Computed values

compound & space group & theory & volume [Å³ per atom] & measured \\
\hline
Sr2Si5N8 & Pmn21 & r²SCAN & 12 & - \\
Nb$_2$CAs MAX phase & P6$_3$/mmc & PBE0 & 14 & - \\
rocksalt europium telluride & Fm$\bar{3}$m & r2SCAN0 & 37 & volume = 35.68 Å³/atom (diffraction) \\
Nd2Te3 & Pnma & revPBE & 34 & volume = 31.72 Å³/atom (153 K, diffraction) \\
Pb$_4$Ga$_4$GeS$_{12}$ & P$\bar{4}$2$_1$c & PBEsol & 23 & volume = 23.43 Å³/atom (293 K, diffraction) \\
cesium manganese bromide (CsMnBr$_3$) & P6$_3$/mmc & optB88-vdW & 32 & volume = 32.76 Å³/atom (diffraction) \\
chromite (FeCr$_2$O$_4$) & - & B3LYP & 11 & volume = 10.50 Å³/atom (diffraction) \\
hexagonal MnPtGa & - & PBEsol & 14 & volume = 15.08 Å³/atom (diffraction) \\
Co2FeSi & Fm-3m & MS2 & 11 & - \\
CrB-type yttrium monosilicide & - & r²SCAN & 22 & - \\
GdPd & Cmcm & HSEsol & 22 & volume = 22.41 Å³/atom (diffraction) \\
Pd2ZrSn & Fm-3m & vdW-DF2 & 20 & - \\
W$_5$B$_{21}$ & P6$_3$/m & revPBE+D3 & 8 & - \\
magnetoplumbite (lead hexaferrite) & - & r2SCAN+U & 11 & volume = 10.44 Å³/atom (diffraction) \\
B3 beryllium selenide & - & PBE+D3 & 17 & - \\
platinum(II) sulfide (PtS) & P4$_2$/mmc & revPBE & 19 & volume = 18.36 Å³/atom (diffraction) \\